At the rVV10 level, a sheet of Pt2Se3Te (Pm) (1 layer) shows a cleavage energy of 0.53 J/m2. According to HSE06, the point defect Se_Te[0] in HfPtSe₂Te₂ (P3̄m1) (24-atom cell) has a mean density of states in a window of roughly ±0.4 eV centred on E_F of 0.098 states/eV per atom. According to HLE17, a neutral Te vacancy (site 1 of 5) in W3MoS3Te5 (P1) (24-atom cell) has a computed energy separation between the highest filled and lowest empty states of 0.000 eV. According to SCAN, Ba₃La₄O₉ (R3) has a computed band gap of 3.31 eV. At the r²SCAN+SOC level, Mo₁₀B₄AsP (I422) shows a mean density of states in a window of roughly ±0.4 eV centred on E_F of 0.633 states/eV per atom and a Mo₅B₂P–Mo₅B₂As mixing energy (I4/mcm endmembers as reference) of 1.227 meV per atom. At the PBEsol level, AlB2-type VB2 (P6/mmm) shows a mean atomic volume of 7.7 A^3/atom. Measurements on VB2 (P6/mmm) find a volume of 7.82 Å³/atom (diffraction). At the r²SCAN level, TiV₁₃Co₂ (Cm) (far pair) (remark: doubtful: the cells may differ in a second way, such as a distortion that only some of them made, so their differences needn't come from the stated change) shows a defect–defect interaction energy (negative if attractive) of -0.404 eV. According to PBEsol, a (001) film of Sc3BiTe2 (about 12 Å thick (on the ordered crystal's own axes), with Se for the outermost Te) has a mean density of states in a window of roughly ±0.2 eV centred on E_F of 0.842 states/eV per atom.